DFT results

compound; space group; experiment; functional; polycrystalline longitudinal sound velocity [km/s]; transverse acoustic velocity vT in polycrystalline form [km/s]; Debye temperature from elastic wave velocities [K]
ScNi4Zn; F-43m; -; SevenNet-0 (machine-learned potential); 5.511; 2.502; 357.8
In2Ga2AlAs4P; Cm; -; MACE-MPA-0+D3(BJ) (machine-learned potential); 4.650; 2.398; 275.4
TiMnRhPb; F-43m; -; HSEsol; 5.456; 3.020; 407.4
calcium indate; Fd-3m; -; SevenNet-0 (machine-learned potential); 5.637; 2.650; 361.8
Sr6In2GaSi3; C2; -; PBEsol; 4.216; 2.543; 269.1
TaNb2Co6Cu3; Immm; -; PBEsol; 5.480; 2.372; 348.2
Mn2FeSn3; Cmmm; -; PBEsol; 5.162; 2.970; 377.7
KNaCa2Cl2Br4; Amm2; -; PBEsol; 3.277; 1.712; 186.8
LiTaRuGe; F-43m; -; PET-MAD-S 1.6+D3(BJ) (machine-learned potential); 5.205; 2.679; 371.7
RhCu2Ag2; C2/m; -; HSE06; 4.088; 1.799; 247.3
ZrAl7; Fm-3m; -; PBEsol; 6.455; 3.364; 437.0
Y4Cu2LiAgC2; I4/mmm; -; HSE06; 5.030; 2.696; 335.0
CuPdP; F-43m; -; MACE-MPA-0 (machine-learned potential); 4.620; 2.110; 287.6
Zr3Ga; Pm-3n; -; MACE-MPA-0 (machine-learned potential); 4.870; 2.676; 325.8
Ag4Au2In; Cm; -; PBEsol; 3.556; 1.502; 195.3
half-Heusler ZrIrSb; -; longitudinal speed of sound = 4.479 km/s (polycrystal, 97% dense, 295 K, ultrasonic measurement), transverse speed of sound = 2.486 km/s (polycrystal, 97% dense, 295 K, ultrasonic measurement), Debye temperature = 297 K (polycrystal, 97% dense, from elastic constants, from ultrasonic sound speeds); PET-OMat-S+D3(BJ) (machine-learned potential); 4.817; 2.535; 307.1
Fe4Co2Al3Si3; Imm2; -; HSE06; 8.424; 5.030; 757.9
Na3TaSe3S; Cm; -; PBEsol; 2.736; 1.091; 117.5
GaAl2In2BAs6; Cm; -; PET-OMat-S+D3(BJ) (machine-learned potential); 4.840; 2.660; 311.4
KRhO2; Fd-3m; -; PET-MAD-S 1.6 (machine-learned potential); 6.665; 3.800; 544.6
NbTa2Mo; Fm-3m; -; PET-MAD-S 1.6 (machine-learned potential); 3.872; 1.702; 220.5
VMoGe4; Cmmm; -; PBEsol; 6.346; 3.923; 527.3
Ti6PdAg; Pm-3; -; PET-OMAD-S (machine-learned potential); 5.545; 2.942; 389.2
NiPt2Te6; R-3; -; r2SCAN; 2.866; 1.625; 183.8